Pd2ZnIn (P4/mmm), neutral In vacancy, 32-atom cell | PBEsol | density of states within about 0.4 eV of the Fermi level: 0.391 states/eV per atom
Cu2 Li1 S1 Se3 Ta1 (Cm) | PBEsol | mean distance from Se to its 4 nearest neighbours: 2.483 Å | mean distance from S to its 4 nearest neighbours: 2.340 Å
Al2 As3 Ga3 Sb2 (Cm), (010) surface, 6.2 Å thick film | PBEsol | work function: 4.9 eV
PdNiGe (P-62m), (10-10) surface, 5.4 Å film | HSE06 (remark: doubtful: it includes the strain energy of another functional's geometry) | surface energy: 1.6 J/m²
Pu (Fddd), (010) surface, 9.7 Å film | optB86b-vdW | density of states within about 0.2 eV of the Fermi level: 2.790 states/eV per atom
Pt1 Se8 Sn1 Ti2 (C2/m), free-standing 2D crystal, thickness of 2 layers | rev-vdW-DF2 | electron affinity: 5.5 eV
CaMnRuSi2 (I-4m2), (100) surface, 4.0 Å film | PBEsol | theoretical band gap: 0.0 eV
MgZnO2 (Cm) | PBE0@PBE | theoretical widest gap near the Fermi level: 4.406 eV | theoretical gap between filled and empty levels: 4.406 eV [expt.: MgZnO2 (alloy, P63mc): band gap = 4.5 eV (film)]
Au2 Ga1 Sn2 (Cmc2$_{1}$) | vdW-DF-cx (remark: doubtful: it includes the strain energy of another functional's geometry) | energy of formation: 0.0 eV per atom
C1 Hf2 Mg1 (R$\bar{3}$m), N on the C site, on 1 of 13 sublattice sites | PBEsol | density of states within about 0.4 eV of the Fermi level: 0.466 states/eV per atom
MgGeN$_{2}$ (magnesium germanium nitride) (I$\bar{4}$2d) | PBEsol | hole mass (harmonic mean over directions): 0.534 m_e | shear modulus (Hill average): 78.80 GPa | Young's modulus (Hill average): 202.2 GPa | elastic constant C11: 243.9 GPa | elastic constant C12: 100.2 GPa
TiRuIrSn (I-4m2) | r2SCAN | density of states within about 0.4 eV of the Fermi level: 0.328 states/eV per atom
NpAs (Fm-3m), (001) surface, 11.4 Å film | optPBE-vdW | density of states within about 0.2 eV of the Fermi level: 2.644 states/eV per atom | spin polarisation near the Fermi level: 91.99 % | largest spin moment on one atom: 3.782 μB
Ag3VSe4 (P-43m) | SCAN+rVV10 | hole mass (harmonic mean over directions): 0.573 m_e
Al5 Mo1 Ti2 (P4/mmm) | r2SCAN | density of states within about 0.4 eV of the Fermi level: 0.610 states/eV per atom
Al2 B2 O7 V1 (R32), Hf on the vanadium site, on 1 of 4 sublattice sites | PBEsol | net spin moment of the cell: 10.93 μB | largest spin moment on one atom: 2.391 μB
O6 Se1 Sr2 Zn1 (Fm$\bar{3}$m) | HSE06 | volume: 12 Å³ per atom
Ga3 Ir2 Pd1 (P4/mmm), (101) surface, 5.6 Å thick film | PBEsol | surface energy: 1.9 J/m²
Li1 O6 Sr3 Ta1 (R$\bar{3}$c), neutral Sr monovacancy, 44-atom supercell, elemental reference states | HSE06 (remark: doubtful: it includes the strain energy of another functional's geometry) | defect formation energy: 9.7 eV
Ba2PdGa2 (C2/m) | LDA | density of states within about 0.2 eV of the Fermi level: 0.742 states/eV per atom
stannite-type copper zinc germanium sulfide, vanadium on the Ge site, on 1 of 4 sublattice sites | r2SCAN | substitution energy: -1.5 eV
Ir3 Mg1 Y3 Zn2 (Amm2), (010) surface, 18.3 Å thick film | HSE12s | density of states within about 0.2 eV of the Fermi level: 0.367 states/eV per atom
Ca2 Mg1 Zn3 (R$\bar{3}$m), neutral Ca antisite on the Mg site, 24 atoms per supercell | HSE06 | density of states within about 0.4 eV of the Fermi level: 0.484 states/eV per atom
Ag1 Ca4 Mg1 (P4/mmm), neutral Ca interstitial, 24-atom supercell, elemental reference states | r2SCAN+SOC (remark: doubtful: it includes the strain energy of another functional's geometry) | defect formation energy: 2.1 eV